compound, space group, system, experiment, method, result
PdO₂F, "C222₁, no. 20", lattice parameters set to NiO₂F values, -, PBEsol+DMFT, calculated band gap 0.00 eV
V₂MoSi₂, "P4/mbm, no. 127", -, -, M11-L, density of states within about 0.2 eV of the Fermi level 0.729 states/eV per atom
Sr2ZrPbO6, Pmma, -, -, TPSS, electron effective mass 0.40 m_e
Ge₂N₂O, "Cmc2₁, no. 36", +0.75% uniaxial strain parallel to [100], "Ge2N2O (Cmc21): a = 9.312, b = 5.755, c = 5.105 Å (diffraction, on the paper's own axes)", hybrid DFT (HSE06), lattice constant a 9.421 Å; lattice constant b 5.773 Å; lattice constant c 5.123 Å; density 4.512 g/cm³; mean distance to the nearest neighbour 1.779 Å; shortest distance from O to its first shell of neighbours 1.754 Å
TiCo, "Pm3̄m, no. 221", -2% (110) biaxial strain, -, LDA (VWN), density of states within about 0.2 eV of the Fermi level 1.326 states/eV per atom; mean Fermi velocity 3.296 10⁵ m/s; largest spin moment on one atom 0.000 μB
Na₂CO₃, "P6₃/mmc, no. 194", -0.5% (0001) biaxial strain, -, DFT-PBEsol, "energy relative to the unstrained cell 0.270 meV/atom; mean in-plane stress, positive in tension -0.647 GPa"
PbSiC2, Pmm2, at 2 GPa, -, rev-vdW-DF2, volume 15.1 Å³/atom
Co₂PdPtNi₈, "C2/m, no. 12", -, -, hybrid DFT (HSE06), density of states within about 0.4 eV of the Fermi level 0.263 states/eV per atom; spin polarisation near the Fermi level -25.06 %; largest spin moment on one atom 2.313 μB